Ca2NiN2 (space group C2/m) by HSE06 => average volume per atom 15.2 Å3/atom [lab value: Ca2NiN2 (I4/mmm): volume = 15.56 Å³/atom (297 K, diffraction)]
V₂Mn₃Au (space group P6₃/mmc, hexagonal) by r2SCAN => average volume per atom 12.8 Å3/atom
Sc₄CPb₂ (space group I4/mmm, tetragonal) by LDA => average volume per atom 20.3 Å3/atom
ordered Ga₀.₇₅Al₀.₂₅P₀.₂₅As₀.₇₅ (space group Pmm2, orthorhombic) by PBEsol => average volume per atom 22.1 Å3/atom
PbTaNbV₂O₁₁ (space group R3m, rhombohedral), +2% (0001) biaxial strain by r2SCAN => average volume per atom 15.6 Å3/atom
ordered Al₂Sn₀.₅Si₀.₅Te (space group I4̄, tetragonal), +1% (001) biaxial strain by HSE06 => average volume per atom 28.5 Å3/atom
CaTiAs₂O₈ (space group P3̄, trigonal) by PBEsol => average volume per atom 13.5 Å3/atom
In3GaAs3Sb (space group Amm2) by r2SCAN+SOC => average volume per atom 28.6 Å3/atom
TaCo₂ (space group Fd3̄m, cubic), -3% [111] uniaxial strain by PBEsol => average volume per atom 12.0 Å3/atom [lab value: unstrained TaCo2 (Fd-3m): volume = 12.59 Å³/atom (diffraction)]
LaFeIrGa₂ (space group I4̄m2, tetragonal) by r2SCAN => average volume per atom 18.7 Å3/atom
TaNiCo4 (space group F-43m) by MACE-MPA-0 (machine-learned potential) => average volume per atom 12.1 Å3/atom
C₅H₄N₂O₃S₂ (space group P1̄, triclinic), at a pressure of 0.5 GPa by r2SCAN+D3(BJ) => average volume per atom 10.5 Å3/atom [lab value: C5H4N2O3S2 (P-1) at ambient pressure: volume = 11.38 Å³/atom (293 K, diffraction)]
Ruddlesden-Popper Ba2ZrO4 (space group I4/mmm) by OFR2 => average volume per atom 16.6 Å3/atom [lab value: volume = 17.16 Å³/atom (diffraction)]
Pd₃Ni₃Ag₂AuSn₆ (space group R3, rhombohedral) by PBEsol => average volume per atom 17.7 Å3/atom
Cu₄P₃S₄ (space group P1̄, triclinic), -2.4% (001) biaxial strain by r2SCAN => average volume per atom 17.7 Å3/atom
dialuminum triselenide (space group Pna2₁, orthorhombic) by r2SCAN => average volume per atom 22.0 Å3/atom [lab value: Al2Se3 (Cc): volume = 24.63 Å³/atom (diffraction)]
hafnium triselenide (space group Cmcm, orthorhombic), at a pressure of 1 GPa by BEEF-vdW => average volume per atom 24.6 Å3/atom
C₈H₄As₂ (space group P2₁/c, monoclinic), at a pressure of 3 GPa by HSE06+D3(BJ) => average volume per atom 11.9 Å3/atom
Sb₄TeSe₃Cl₄ (space group P3m1, trigonal), -1.6% (0001) biaxial strain by rVV10 => average volume per atom 29.1 Å3/atom
Hg4SSe2Te (space group P-4m2) by Stillinger-Weber (force field) => average volume per atom 28.6 Å3/atom
BaAl₄ (space group I4/mmm, tetragonal), +1.5% (001) biaxial strain by PBEsol+D3 => average volume per atom 23.0 Å3/atom
GaAl₄N₂As₃ (space group I4̄m2, tetragonal) by r2SCAN+D3(BJ) => average volume per atom 17.0 Å3/atom
Ti2Ir2SiGe (space group P21/m), at 8 GPa by HSE06 => average volume per atom 14.3 Å3/atom
Ca₂AlCrF₁₀ (space group P1̄, triclinic), at a pressure of 6 GPa by HSE06 => average volume per atom 12.1 Å3/atom